Simulation summary

Crystal; Symmetry; System; lab value; Functional; Remark; Result
oxovanadium(V) phosphate (VPO5); P4/nmm; -; VPO5 (Pnma): volume = 11.87 Å³/atom (diffraction); PBEsol+U+D3(BJ)-ATM; -; volume 11 A^3/atom
MgZr3N; Pmmm; -; -; DFT (r2SCAN); -; "lattice parameter along the a axis 3.330 Å; lattice constant b 4.427 Å; c 6.490 Å; mass density 5.415 g/cm³; average nearest-neighbour interatomic distance 2.435 Å; shortest Zr–neighbor distance in the first coordination shell 2.213 Å"
Ni4O8SiSn; F-43m; at a pressure of 4 GPa; -; DFT (r2SCAN); -; largest on-site spin moment 1.666 Bohr magnetons
MoS4Sr; I4_1/a; -; -; DFT-PBEsol; -; compression modulus 38 GPa
HfZr4Cu; P4/mmm; on the lattice of HfZr4Ag; -; DFT-PBEsol; without LO-TO splitting; highest-frequency Γ mode without LO–TO splitting 167 1/cm
AuCsSeTeZn; C2/m; -; -; DFT (r2SCAN); -; volume 32 A^3/atom
CdGeRb2Se4; I-42m; -; -; DFT (r2SCAN); -; "mass density 4.660 g/cm³; average nearest-neighbour interatomic distance 2.694 Å; lattice parameter along the a axis 8.322 Å; c 6.913 Å; mean distance d_avg of the 14 nearest atoms from the Rb site 3.732 Å"
AgLa2Y; P4/mmm; -; -; DFT (LDA); -; N(E) within ~0.2 eV of EF 1.070 states/eV per atom
CdCuOS; P4/nmm; biaxial ε∥ = +0.75%, (100) plane; -; DFT (LDA); -; N(E) within ~0.2 eV of EF 0.278 states/eV per atom
Sc2SnO5; Cmc21; -; -; hybrid DFT (HSE06); -; calculated energy gap 3.4 eV
L21 AlFe2Ta; -; biaxial ε∥ = +1.6%, (110) plane; -; mBEEF; -; "E(ε) − E(0) 9.531 meV/atom; average in-plane normal stress (+ tensile, − compressive) 7.692 GPa"
AuNTi3; Pm-3m; biaxial ε∥ = +1%, (001) plane; -; DFT (r2SCAN); without LO-TO splitting; highest-frequency Γ mode without LO–TO splitting 667 1/cm